DFT results

HSE06@PBE gives monoclinic Mo1 Se1 Te1 (Cm) a computed widest gap near the Fermi level of 1.105 eV and a computed gap between filled and empty levels of 1.105 eV. PBE gives a neutral S vacancy (site 2 of 3) in Sn2S3Se (Imm2) (24-atom cell) a computed widest gap near the Fermi level of 0.388 eV and a computed gap between filled and empty levels of 0.388 eV. As measured, undoped CaF2 (fluorite, Fm-3m) has a band gap of 12.0 eV. LDA predicts that a neutral vacant F site (Va_F) in α-calcium difluoride (24-atom cell) has a computed widest gap near the Fermi level of 5.707 eV and a computed gap between filled and empty levels of 0.376 eV. HSE06 predicts that ZnInAlO4 (Imma) has a computed widest gap near the Fermi level of 3.887 eV and a computed gap between filled and empty levels of 3.887 eV. HSEsol gives a neutral vacant Te site (Va_Te) (4-fold site) in tetragonal In1 Te5 Tl1 (I-4) (28-atom cell) a computed widest gap near the Fermi level of 0.454 eV, a computed gap between filled and empty levels of 0.000 eV and a largest spin moment on one atom of 0.000 μB. LDA gives rhombohedral ordered AlP0.75As0.25 (R3m) a computed widest gap near the Fermi level of 1.242 eV and a computed gap between filled and empty levels of 1.242 eV. HSE06 predicts that a neutral vacant Na site (Va_Na) in monoclinic sodium sulfhydrate (P21/m) (36-atom cell) has a computed widest gap near the Fermi level of 4.348 eV, a computed gap between filled and empty levels of 0.000 eV, a net spin moment of the cell of 1 μB and a largest spin moment on one atom of 0.123 μB. Experiment gives undoped CdP2 (P43212) a band gap of 2.06 eV (single crystal, 300 K). PBE+D3 predicts that P-site Sb (Sb_P) (site 2 of 2) in orthorhombic cadmium diphosphide (Pna21) (1 in 16) has a computed widest gap near the Fermi level of 1.425 eV and a computed gap between filled and empty levels of 1.425 eV. PBE+D3(BJ) predicts that a neutral vacant Al site (Va_Al) (next to 1 Al and 3 S) in hexagonal ordered AlSe0.5S0.5 (P-6m2) (under +1.5% of biaxial strain in the (0001) plane (on the ordered crystal's own axes), 32-atom cell) (remark: doubtful) has a computed widest gap near the Fermi level of 0.847 eV. r²SCANh gives a neutral Ti vacancy (site 2 of 2) in HfZrTi2O8 (I-4) (24-atom cell) a computed widest gap near the Fermi level of 2.080 eV, a computed gap between filled and empty levels of 1.722 eV, a net spin moment of the cell of 4 μB and a largest spin moment on one atom of 0.750 μB. HSE06@PBE predicts that N-site C (C_N) (site 3 of 8) in monoclinic ordered Si2.5Ge0.5N4 (Pm) (1 in 16) has a computed widest gap near the Fermi level of 2.793 eV, a computed gap between filled and empty levels of 1.996 eV, a net spin moment of the cell of 1 μB and a largest spin moment on one atom of 0.234 μB. PBE+D3(BJ) predicts that Se-site Br (Br_Se) in orthorhombic ordered W0.25Mo0.75S1.5Se0.5 (Pmm2) (1 in 4) has a computed widest gap near the Fermi level of 0.524 eV and a computed gap between filled and empty levels of 0.000 eV. PBEsol predicts that a neutral vacant Hg site (Va_Hg) in rhombohedral ordered Hg0.5Zn0.5S0.5Se0.5 (R3m) (28-atom cell) has a computed widest gap near the Fermi level of 0.574 eV and a computed gap between filled and empty levels of 0.000 eV. LDA predicts that S-site As (As_S) (next to 1 Cd and 3 Zn) in trigonal Cd1 S3 Zn2 (P3m1) (8.33% As) (remark: doubtful: the moment doesn't fit the electron count, so bands are partly filled on this k-mesh) has a computed widest gap near the Fermi level of 1.004 eV and a computed gap between filled and empty levels of 0.000 eV. HSE06 gives Br-site Se (Se_Br) in a sheet of aurous bromide (1 in 18) (remark: doubtful: the cells may be in different spin or electronic states, so their differences needn't come from the stated change) a computed widest gap near the Fermi level of 2.280 eV. HSE06 predicts that B-site Si (Si_B) (site 3 of 4) in trigonal ordered Ga0.5Al0.5B2N3 (P3m1) (6.25% Si) has a computed widest gap near the Fermi level of 1.929 eV, a computed gap between filled and empty levels of 1.096 eV, a net spin moment of the cell of 1 μB and a largest spin moment on one atom of 0.083 μB.